Calculations on AlNbO2Se2 (Cmmm, #65) with revPBE yield a density of states within about 0.2 eV of the Fermi energy of 0.386 states/eV per atom.
Calculations on PdRuSi4 (R-3m, #166) with DFT-PBE yield a density of states within about 0.2 eV of the Fermi energy of 0.370 states/eV per atom.
Calculations on ReTe4W (P-6m2, #187) with rSCAN yield a density of states within about 0.2 eV of the Fermi energy of 0.292 states/eV per atom, a spin polarization near the Fermi level of 81.95 % and a maximum local spin moment of 0.913 μB.
Calculations on CoOPdSe (R3m, #160) (+1.5% axial strain in the [0001] direction) with DFT-r2SCAN yield a density of states within about 0.2 eV of the Fermi energy of 0.512 states/eV per atom and an average Fermi velocity of 2.606 10⁵ m/s.
Calculations on AsBaNi2P (P4mm, #99) (-1.6% axial strain in the [110] direction) with DFT-PBE yield a density of states within about 0.2 eV of the Fermi energy of 0.787 states/eV per atom, a spin polarization near the Fermi level of -44.86 %, a maximum local spin moment of 0.230 μB, a ΔE vs. the undeformed cell of 0.995 meV atom⁻¹ and an applied uniaxial stress (σ > 0 for tension) of -1.007 GPa.
Calculations on GdRu2Si2 (I4/mmm, #139) with PBEsol+U yield a density of states within about 0.2 eV of the Fermi energy of 0.503 states/eV per atom, a spin polarization near the Fermi level of -6.84 % and a maximum local spin moment of 7.071 μB. In the lab, it shows an ordered moment of 6.98 μB (for Gd, at 5 K, by neutron diffraction, on a powder).
Calculations on CuMn3Zn4 (Cmmm, #65) with DFT-PBEsol yield a density of states within about 0.2 eV of the Fermi energy of 0.662 states/eV per atom, a spin polarization near the Fermi level of -46.56 % and a maximum local spin moment of 2.717 μB.
With r2SCAN+rVV10, we obtain for PtS4Ta (P2/m, #10) (at 1 gigapascals) a density of states within about 0.2 eV of the Fermi energy of 0.547 states/eV per atom.
With TPSS, we obtain for Ag4Sn (Ccce, #68) a density of states within about 0.2 eV of the Fermi energy of 0.379 states/eV per atom.
With DFT-r2SCAN, we obtain for C3NNb4 (Pm-3m, #221) (in the unit cell of Zr4C3N) (remark: doubtful) a density of states within about 0.2 eV of the Fermi energy of 0.454 states/eV per atom.
Calculations on WRe7 (Pmmm) (+3% uniaxial strain along [100], other dimensions held) with DFT-PBEsol yield a density of states within about 0.2 eV of the Fermi energy of 0.827 states/eV per atom, a ΔE vs. the undeformed cell of 24.13 meV atom⁻¹ and an applied uniaxial stress (σ > 0 for tension) of 16.84 GPa.
Calculations on NbWS2Se2 (P-6m2) (at 2 GPa) with DFT (LDA) yield a density of states within about 0.2 eV of the Fermi energy of 0.488 states/eV per atom.
Calculations on sodium nickel dioxide (NaNiO2) (P21/c, #14) (+3% (001) biaxial strain) with AM05 (remark: doubtful) yield a density of states within about 0.2 eV of the Fermi energy of 0.220 states/eV per atom and a spin polarization near the Fermi level of 81.67 %.
Calculations on C2N3Zr5 (I4/mmm, #139) with DFT-PBEsol yield a density of states within about 0.2 eV of the Fermi energy of 0.269 states/eV per atom.
Calculations on SrAl4 (I4/mmm) with PW91 yield a density of states within about 0.2 eV of the Fermi energy of 0.252 states/eV per atom.
With vdW-DF, we obtain for Hf2S3Te3V (Cm, #8) (remark: doubtful) a density of states within about 0.2 eV of the Fermi energy of 0.794 states/eV per atom.
With revPBE, we obtain for bismuth nickel oxide (BiNiO3) (R3c, #161) (-0.8% (0001) biaxial strain) a density of states within about 0.2 eV of the Fermi energy of 0.527 states/eV per atom, a ΔE vs. the undeformed cell of 1.177 meV atom⁻¹ and an average of the two in-plane principal stresses (tension taken as positive) of -2.116 GPa.
With DFT-PBE, we obtain for GePdRu (P4/nmm, #129) a density of states within about 0.2 eV of the Fermi energy of 1.186 states/eV per atom, a spin polarization near the Fermi level of -3.55 % and a maximum local spin moment of 0.470 μB.
Calculations on a sheet of MoS4V (in-plane uniaxial ε = +1.6%, ⊥ shortest lattice translation, other dimensions kept constant) with PW91 yield a density of states within about 0.2 eV of the Fermi energy of 0.515 states/eV per atom.
Calculations on BaCuP (P63/mmc, #194) (in the unit cell of SrCuP) with DFT-PBE (remark: doubtful) yield a density of states within about 0.2 eV of the Fermi energy of 0.071 states/eV per atom.
With DFT-PBE, we obtain for GeNiPtSi (Pm, #6) a density of states within about 0.2 eV of the Fermi energy of 0.364 states/eV per atom.
Calculations on Co3Pb2 (R-3m) with LDA (VWN) yield a density of states within about 0.2 eV of the Fermi energy of 1.468 states/eV per atom, a spin polarization near the Fermi level of -56.93 % and a maximum local spin moment of 1.177 μB.
Calculations on Co6TaW (P-6m2, #187) with DFT-PBE yield a density of states within about 0.2 eV of the Fermi energy of 1.014 states/eV per atom.
With DFT-PBE, we obtain for CN3NbW3 (P3m1, #156) a density of states within about 0.2 eV of the Fermi energy of 0.399 states/eV per atom.